First-principles data

[TM] orthorhombic antiperovskite Ba3GeO: computed Eg = 0.28 eV; vs measured: optical gap = 0.58 eV (at an unstated temperature, by diffuse reflectance, on a polycrystal)